{"formula": "Zn2Mg5Se7", "sg": "Immm", "xc": "r²SCAN", "remark": "doubtful", "harmonic mean of the directional hole effective masses [m_e]": 0.529}
{"formula": "TiSrO2Se", "sg": "Pmm2", "xc": "PBEsol", "remark": "doubtful", "average electron effective mass [m_e]": 0.44}
{"formula": "alpha-PbO2-type silicon(IV) oxide", "xc": "LDA", "calculated electronic band gap [eV]": 5.3, "measured": "SiO2 (phase not stated): band gap 9.0 eV (indirect)"}
{"formula": "KBiHf2O6", "sg": "P4/mmm", "xc": "r²SCAN", "average electron effective mass [m_e]": 0.47}
{"formula": "potassium metatantalate (KTaO3)", "sg": "Pm-3m", "case": "biaxial ε∥ = +1.6%, (001) plane", "xc": "PBE", "calculated electronic band gap [eV]": 2.1, "measured": "unstrained KTaO3 (Pm-3m): band gap 3.55 eV (295 K, spectroscopic ellipsometry)"}
{"formula": "NbTa2N3", "sg": "P-6", "xc": "SevenNet-0 (machine-learned potential)", "remark": "without LO-TO splitting", "ω_max(Γ) [1/cm]": 603}
{"formula": "KCuPbN2", "sg": "P-4m2", "xc": "PBE", "N(E) within ~0.2 eV of EF [states/eV per atom]": 0.794}
{"formula": "GaScY6N8", "sg": "P2/m", "case": "biaxial ε∥ = -1.2%, (001) plane", "xc": "PBEsol", "remark": "doubtful: the gap is so narrow that the bands may be inverted", "harmonic mean of the directional hole effective masses [m_e]": 0.355}